1. ZnSnH6 (R-3): rMS-RPBEl (remark: doubtful) calculated band gap 0.00 eV
2. C7H4F2Se (P2_1/m): HSE06+D3 lattice parameter along the a axis 4.128 Å, b lattice parameter 12.85 Å, cell parameter along the c axis 7.385 Å, ρ 1.741 g/cm³, average nearest-neighbor distance ⟨d_NN⟩ 1.234 Å, β (conventional cell) 93.37 degrees
3. SrVF6 (Fm-3m): r²SCAN (remark: without LO-TO splitting) maximum zone-center phonon frequency (no LO-TO splitting) 658 cm^-1
4. wurtzite magnesium telluride: LDA cell volume per atom 32.2 Å3/atom [experiment: volume = 32.42 Å³/atom (diffraction)]
5. Sc2Cd (I4/mmm): GGA-PBEsol cell volume per atom 22.0 Å3/atom
6. Nb6Cr (C2/m), (010) biaxial strain, ε = +2%: GGA-PBEsol cell volume per atom 16.9 Å3/atom
7. SiC (carborundum) (P3m1): non-SCC DFTB (tight binding) ΔE (vs. P63mc phase) 1.12 meV atom⁻¹
8. KAlSe2 (I4/mcm), (001) biaxial strain, ε = +2.4%: MACE-MPA-0 (machine-learned potential) strain energy per atom 4.561 meV atom⁻¹, mean biaxial stress (tension positive) 1.045 GPa
9. RuCo5Cu2 (Immm), [001]–[100] shear strain: +1.5%: r²SCAN magnetic moment 1.35 Bohr magnetons per atom
10. FeC4O4 (Ibam), +2% uniaxial strain along [100], other dimensions held: MS-PBEl calculated smallest valence-to-conduction band gap at the same k-point 2.649 eV
11. CsS3F (R3m): LAK cell volume per atom 35.7 Å3/atom
12. Rh5Co (P2/m), two-up, one-down spin sequence: GGA-PBEsol magnetic moment 0.13 Bohr magnetons per atom
13. anti-Ruddlesden–Popper Ca4As2O: r²SCAN m_h* (harmonic average over directions) 0.503 m_0
14. YGaF6 (Fm-3m): GGA-PBEsol Poisson's ratio (Voigt–Reuss–Hill average) 0.318, longitudinal acoustic velocity (polycrystalline average) 6.580 km/s, speed of sound (shear waves, polycrystal) 3.397 km/s, elastic Debye temperature θ_D 443.4 K
15. Nb2WMoSe8 (Pmm2): LDA calculated band gap 0.00 eV
16. CaSn2Te3 (P-3m1), (0001) biaxial strain, ε = -1%: LDA electron effective mass 0.15 m_0